Simulation summary

Calculations on BaSeO [#9] with HSE06@PBE yield a computed band gap of 2.70 eV.
With DFT (PBE), we obtain for MnO$_2$ [#102] (-0.5% uniaxial strain along [110]) a harmonic average of the effective mass of holes over crystal directions of 2.120 m_0, a largest local magnetic moment (spin contribution) of 2.212 μ_B, a strain energy of 0.300 meV per atom and an axial stress under uniaxial loading (tensile positive) of -2.017 GPa. In experiments on unstrained MnO2 (P42/mnm), the ordered moment is 2.34 μB (for Mn).
With DFT (PBE), we obtain for AlSc$_6$B$_2$Sb [#123] a density of states within about 0.2 eV of the Fermi energy of 0.325 states/eV per atom.
Calculations on a sheet of MoSSe (+1.6% uniaxial strain in its plane, at right angles to a shortest lattice vector) with DFT-LDA (remark: doubtful) yield an electron band mass of 0.50 m_0.
Calculations on MnSe$_2$ [#62] (on the lattice of MnS2) with DFT (PBEsol) yield a magnetic moment of 0.00 Bohr magnetons per atom. Experimentally, MnSe2 (P-3m1) has a saturation moment per atom of 1.3 μB (monolayer, film, approximate, MBE-grown on GaSe-seeded GaAs).
Calculations on TiO$_2$ [#154] with GFN1-xTB (tight binding) yield a volume of 17.0 A^3/atom. Experiment gives TiO2 (P42/mnm) a volume of 10.39 Å³/atom (diffraction).
Calculations on NbTaLi$_2$O$_6$ [#5] with DFT (PBE) (remark: doubtful) yield an electron band mass of 4.24 m_0.
With PET-MAD-S 1.6 (machine-learned potential), we obtain for dhcp Al (+0.75% shear strain between [1-100] and [11-20]) (remark: without LO-TO splitting) a highest optical phonon frequency at Γ of 339 cm⁻¹.